Compound; Space group; Case; Theory; Remark; Result; experimental value
ZrTiO4; Cm; -; PET-MAD-S 1.6 (machine-learned potential); -; atomic volume 13.4 Å3/atom; -
In2GaAlS6; P-6m2; at 0.5 GPa; DFT (PBEsol); -; atomic volume 20.5 Å3/atom; -
LaYGeI2; -; atomically thin sheet; DFT (PBEsol); doubtful; conduction band minimum below the vacuum level 4.40 eV; -
MgZn3O4; P3m1; -2% uniaxial strain along [0001]; DFT (PBEsol); doubtful: the differences between the cells may be largely numerical noise or rounding; electron effective mass 0.20 m_0; -
GaAlSb2; P3m1; +1% biaxial strain in the (11-20) plane; r2SCAN+rVV10; -; computed E_g (direct) 0.417 eV; -
KTaS3; Pm-3m, no. 221; -; CHGNet 0.3.0 (machine-learned potential); -; atomic volume 22.9 Å3/atom; -
AlB7N8; P-6m2, no. 187; -; PBE+D3(BJ); -; formation energy per atom -1.06 eV atom⁻¹; -
wurtzite AlN; -; -; PBE+D3(BJ); doubtful: it includes the strain energy of another functional's geometry; total energy with respect to the P63/mmc structure -93.15 meV atom⁻¹; -
cubic BaMoO3; -; (110) in-plane biaxial strain of -2%; rev-vdW-DF2; doubtful: the k-mesh, or the interpolation on it, may be too coarse; average DOS within approximately ±0.2 eV of the Fermi level 0.381 states/eV per atom; -
Ni3Cu; Pmmm, no. 47; -; DFT (PBEsol); -; atomic volume 10.5 Å3/atom; -
cubic Ag2O; Pn-3m; -; DFT (LDA); -; atomic volume 16.6 Å3/atom; volume 17.98 Å³/atom (diffraction)
CuZn2O3; P3m1; -; DFT (r2SCAN); -; atomic volume 11.7 Å3/atom; -
PbZrTa2Se8; Cm; -; DFT (PBE); -; formation energy per atom -0.66 eV atom⁻¹; -
PbCdS2; I4/mcm, no. 140; under 6 GPa; DFT (r2SCAN); -; "cell parameter a 7.061 Å; c-axis length 6.708 Å; density ρ 7.622 g/cm3; mean NN distance 2.679 Å; distance from sulfur to the closest atom in its first coordination shell 2.551 Å; longest S–X distance (X = first-shell neighbor) 2.551 Å"; -
BaCu2S2; I4/mmm, no. 139; -; RPBE; -; atomic volume 20.4 Å3/atom; BaCu2S2 (Pnma): volume 19.67 Å³/atom (diffraction)
ordered CsCuBr2.5I0.5; Fmm2, no. 42; -; DFT (PBE); -; "density ρ 4.393 g/cm3; mean NN distance 2.724 Å; cell parameter a 11.40 Å; length of lattice vector b 11.44 Å; c-axis length 10.66 Å"; -
Mn2NiCuSb2; R3m, no. 160; [0001] axis strained uniaxially by +1.6%; DFT (PBEsol); -; "cell parameter a 4.159 Å; c-axis length 20.81 Å; density ρ 7.602 g/cm3; mean NN distance 2.541 Å; distance from antimony to the closest atom in its first coordination shell 2.539 Å; longest Sb–X distance (X = first-shell neighbor) 2.942 Å"; -
BaYCuCoO5; P4mm, no. 99; [100] axis strained uniaxially by +2%; DFT (PBEsol); -; atomic volume 12.1 Å3/atom; -
ordered Cd0.25Hg0.25Zn0.5S; Cm, no. 8; (100) in-plane biaxial strain of -2%; AM05; -; electron effective mass 0.12 m_0; -
PdCu2; P-3m1, no. 164; -; SevenNet-l3i5 (machine-learned potential); -; atomic volume 13.3 Å3/atom; -
HgAsNI2; Amm2, no. 38; -; PET-OMat-S (machine-learned potential); doubtful: it includes the strain energy of another functional's geometry; formation energy per atom 0.26 eV atom⁻¹; -
BeZn3O4; P3m1; -; MACE-MPA-0+D3(BJ) (machine-learned potential); -; atomic volume 10.9 Å3/atom; -
In3GaN3As; Amm2, no. 38; -; DFT (PBE); -; atomic volume 18.0 Å3/atom; -
ordered PdSe0.5Te0.5; -; atomically thin sheet; DFT (PBE); doubtful; electron work function 4.76 eV; -
SrPbNb2O6; P4/mmm, no. 123; (001) in-plane biaxial strain of +3%; LAK; -; computed E_g 0.00 eV; -
ZrRuSi2; Pmc2_1, no. 26; -; DFT (PBE); -; atomic volume 16.1 Å3/atom; -
MgZnSSe; P3m1; +2.4% biaxial strain in the (0001) plane; GLLB-SC; -; hole effective mass (harmonic mean over directions) 0.432 m_0; -
CsFeZrO4; Imm2, no. 44; -; PBE+U; -; net magnetic moment μ 0.00 Bohr magnetons per atom; -
cubic SrZrO3; Pm-3m; -; DFT (LDA); doubtful; hole effective mass (harmonic mean over directions) 1.201 m_0; -
Ga2AlN3; Immm, no. 71; [100] axis strained uniaxially by -1%; WC; -; computed E_g 1.23 eV; Ga2AlN3 (alloy, P63mc): band gap 4.09 eV (film, photoluminescence peak)
Mg6ZnO7; R-3m, no. 166; (10-10) in-plane biaxial strain of -2.25%; DFT (PBEsol); -; "cell parameter a 2.995 Å; c-axis length 49.96 Å; density ρ 4.222 g/cm3; mean NN distance 2.068 Å; distance from magnesium to the closest atom in its first coordination shell 2.058 Å; longest Mg–X distance (X = first-shell neighbor) 2.118 Å"; -
Y3Sc4GaN8; Pmmm, no. 47; -; AM05; doubtful: the gap is so narrow that the bands may be crossed or inverted; computed E_g (direct) 0.073 eV; -